Calculated properties

Compound, Symmetry, Case, Method, Remark, Result, experiment
ErGa2, P6/mmm, +0.5% biaxial strain in the (10-10) plane, DFT-PBEsol, -, lattice constant c 3.546 Å; density 8.673 g/cm³; mean distance to the nearest neighbour 2.704 Å; shortest distance from Ga to its first shell of neighbours 2.517 Å; longest distance from Ga to its first shell of neighbours 2.529 Å; strain normal to the (10-10) plane -0.309 %, "unstrained ErGa2 (P6/mmm): a = 4.18, c = 4.016 Å (diffraction)"
Ge5Si, P3m1, at 1 GPa, GW (G0W0@PBE), -, theoretical band gap 0.68 eV, -
O6Pb2SnTi, Amm2, -, LAK, doubtful: it includes the strain energy of another functional's geometry, formation energy -2.17 eV/atom, -
γ-AlTi, -, -, EAM (force field), -, bulk modulus 70 GPa, "AlTi (γ, P4/mmm): bulk modulus = 111 GPa"
O6SnSr2Ti, P4/mmm, -, DFT-r2SCAN, -, volume 12.7 Å³/atom, -
BN, -, "2D sheet, +1.5% biaxial strain in its plane", MS2, without LO-TO splitting, highest zone-center phonon frequency 1305 cm-1, -
AlBGaN3, Cm, at 8 GPa, DFT (LDA), -, volume 8.8 Å³/atom, -
MgSiP2, Pna21, -, DFT (LDA), -, mean electron effective mass 0.52 m_e, -
wurtzite InAs, P63mc, -, DFT-HSE06, -, theoretical smallest direct gap 0.472 eV, "InAs (wurtzite, P63mc): band gap = 0.44 eV (nanostructure, 300 K, polarized photocurrent spectroscopy)"
AsHgI2N, Amm2, at 6 GPa, DFT (LDA), -, theoretical band gap 0.71 eV, -
ReS3SeW, P3m1, -, DFT-PBE, -, density of states within about 0.4 eV of the Fermi level 0.406 states/eV per atom, -
GeO7SiY2, C2/m, -1% uniaxial strain along [100], HSE06@PBE, -, theoretical band gap 6.30 eV, -
HfN3Zr2, P-3m1, +1% biaxial strain in the (0001) plane, SevenNet-0 (machine-learned potential), -, volume 12.2 Å³/atom, -
WS2, -, "sheet, +1% uniaxial strain along a shortest lattice vector", optB88-vdW, -, electron affinity 4.23 eV, -
AlGaAs2, Pm, -, DFT-PBEsol, -, theoretical band gap 0.88 eV, -
CPbSeSn, P3m1, -, SCAN, doubtful: it includes the strain energy of another functional's geometry, formation energy 0.55 eV/atom, -
TaNbO5, Pm, at 8 GPa, GW (G0W0@PBE), -, theoretical band gap 3.95 eV, -
Ag, -, +3.6% uniaxial strain along [110], PET-OMAD-S (machine-learned potential), -, volume 16.8 Å³/atom, "unstrained Ag (Fm-3m): volume = 17.05 Å³/atom (293 K, diffraction)"
CN4Ta2Zr3, I4/mmm, -, DFT-r2SCAN, -, theoretical band gap 0.00 eV, -
Mo2NbS8W, Imm2, -1.5% biaxial strain in the (010) plane, DFT-r2SCAN, -, theoretical band gap 0.00 eV, -
AsCrO4, Cmcm, -, PET-OMat-S+D3(BJ) (machine-learned potential), not the ground state, lowest optical phonon at the zone centre (negative if imaginary) 141.1 cm⁻¹, -
Li8VO6, R-3, "+2% biaxial strain in the (0001) plane, other dimensions held", SCAN, -, theoretical band gap 0.00 eV, -
C4Ge3Ti, P3m1, -, PET-OMat-S (machine-learned potential), -, elastic constant C44 66.38 GPa, -
Co2Ga3Ir, P4/mmm, -, vdW-DF-C09, -, density of states within about 0.2 eV of the Fermi level 0.464 states/eV per atom; spin polarisation near the Fermi level 17.12 %; largest spin moment on one atom 0.262 μB, -